Calculated properties

When Mg substituting for Si (Mg_Si) in eulytite (bismuth orthosilicate) (1/6 substitution) is calculated with DD-PBE0, the calculated widest gap near the Fermi level is 4.429 eV, the calculated gap between filled and empty levels is 0.947 eV, the net spin moment of the cell is 2 μB and the largest spin moment on one atom is 0.157 μB. In experiments on undoped Bi4Si3O12 (I-43d), the optical gap is 4.35 eV (single crystal, transmission cut-off wavelength).

We ran DFT-HSE06 on Si substituting for As (Si_As) in Al₄AsN₂P (P3m1) (1/4 substitution) (remark: doubtful: it includes the strain energy of another functional's geometry) and found that its substitution energy is 1.61 eV.

When a (100)-oriented surface of CuO₂Sr (Cmcm) (d_slab = 7.2 Å) is calculated with HISS (remark: doubtful: it includes the strain energy of another functional's geometry), the surface energy is 0.96 J/m².

We ran SevenNet-l3i5 (machine-learned potential) on a (010)-oriented surface of Cs₄O₄Rh (C2/m) (d_slab = 9.9 Å) and found that its surface energy is 0.40 J/m².

We ran HISS on a (110) surface slab of Ta₃W (~9 Å thick, outermost W replaced by Re) and found that its work function is 4.90 eV.

When ZrI2Cl (Amm2) is calculated with PET-OMat-S+D3(BJ) (machine-learned potential), the formation energy is -1.52 eV per atom.

When a sheet of Sn2S3Se (Cm) (2 layers) is calculated with r2SCAN+D3(BJ), the hole mass (harmonic mean over directions) is 0.472 m_e.

We ran DFT-PBEsol on a (112̄0)-oriented surface of NiO₂Pt (R3̄m) (d_slab = 7.1 Å) (remark: not the ground state) and found that its work function is 4.78 eV.